Sn₄PbSi₃ [R3m] | DFT (r2SCAN) | atomic volume 29.9 Å^3/atom
NbRh₂Al₃ [P4/mmm], +1% isotropic strain within the (001) plane | PET-OMat-S (machine-learned potential) | atomic volume 14.8 Å^3/atom
Hf2VRu [P4/mmm] | DFT (PBEsol) (remark: not the ground state) | atomic volume 16.8 Å^3/atom
SiC [I212121], at 15 GPa | hybrid DFT (HSE06) | atomic volume 10.1 Å^3/atom [measured: SiC (R3m) at ambient pressure: volume 10.36 Å³/atom (diffraction)]
TeSePtS₆ [Cm] | PET-OMat-S+D3(BJ) (machine-learned potential) | atomic volume 21.4 Å^3/atom
MoIrGe [F4̄3m] | DFT (r2SCAN) | atomic volume 17.1 Å^3/atom
MgZrRhIn [F-43m] | DFT (LDA) | atomic volume 17.8 Å^3/atom
GeVAsO₆ [P312] | PET-OMat-S (machine-learned potential) | atomic volume 11.7 Å^3/atom
HfPt7 [Fm-3m] | HSE12+SOC | atomic volume 15.6 Å^3/atom
Fe₂Co₃Ge [P3̄m1], -1% [0001] uniaxial strain | DFT (r2SCAN) | atomic volume 11.5 Å^3/atom
HfVAl₂ [P4/mmm] | r²SCAN+SOC | atomic volume 16.3 Å^3/atom
SrAl2Te4 [P4/nbm] | DFT (r2SCAN) | atomic volume 33.8 Å^3/atom
SiO₂ (silica) [I4̄2d], +1% [110] uniaxial strain | hybrid DFT (HSE06) | atomic volume 15.6 Å^3/atom [measured: unstrained SiO2 (P3221): volume 12.56 Å³/atom (diffraction)]
CrCu4In [F-43m] | GAM | atomic volume 14.9 Å^3/atom
Pb₄SnSSe₄ [R3m] | DFT (PBEsol) | atomic volume 27.4 Å^3/atom
NaKCl2 [R-3m] | hybrid DFT (HSE06) | atomic volume 27.0 Å^3/atom